Q: What does PBEsol give for hexagonal Pd3Ni3GeSi2 (space group P-6, no. 174) ((0001) biaxial strain, ε = +0.8%)?
A: The average volume per atom is 12.7 Å³/atom.

Task: estimate the SevenNet-0 (machine-learned potential) result for rhombohedral TiTaW2Mo4 (space group R-3m, no. 166) ((0001) biaxial strain, ε = +1%).
Answer: average volume per atom 16.3 Å³/atom

Task: estimate the MACE-MPA-0 (machine-learned potential) result for ErGa3 (space group Pm-3m) (at 15 GPa).
Answer: average volume per atom 16.7 Å³/atom
As measured, ErGa3 (Pm-3m) at ambient pressure has a volume of 18.67 Å³/atom (diffraction).

Q: What does GFN1-xTB (tight binding) give for trigonal TiS2 (space group P-3m1, no. 164) (remark: doubtful: it relaxed to a cell whose proportions differ from the given one's by over 8%)?
A: The average volume per atom is 17.3 Å³/atom.
Experiment gives it a volume of 18.96 Å³/atom (diffraction).

Q: What does MACE-MPA-0 (machine-learned potential) give for ScInAlN3 (space group P3m1)?
A: The average volume per atom is 11.0 Å³/atom.

Q: What does PBE give for monoclinic ordered ZnSn0.5Ge0.5N2 (space group Pc, no. 7) (at a pressure of 7.5 GPa)?
A: The average volume per atom is 12.2 Å³/atom.

Q: What does PW91+U give for tetragonal LaTiO2Te (space group P4/mmm, no. 123)?
A: The average volume per atom is 19.4 Å³/atom.

Q: What does AM05 give for InGaN2 (space group P3m1) (+3% biaxial strain in the (11-20) plane)?
A: The average volume per atom is 14.2 Å³/atom.

Q: What does PBEsol give for RbCl (space group Pm-3m) (+1% biaxial strain in the (110) plane)?
A: The average volume per atom is 29.7 Å³/atom.
Experiment gives unstrained RbCl (Fm-3m) a volume of 35.63 Å³/atom (diffraction).

Task: estimate the PBE result for monoclinic In4Ga2P5As (space group Pm, no. 6).
Answer: average volume per atom 25.0 Å³/atom

Q: What does PBEsol give for orthorhombic ordered PbZr0.5Hf0.5O3 (space group Pmm2, no. 25)?
A: The average volume per atom is 14.2 Å³/atom.

Q: What does PET-MAD-S 1.6+D3(BJ) (machine-learned potential) give for rhombohedral ordered Ge2.5Si0.5N4 (space group R-3m, no. 166) ((11-20) biaxial strain, ε = +1.5%)?
A: The average volume per atom is 9.7 Å³/atom.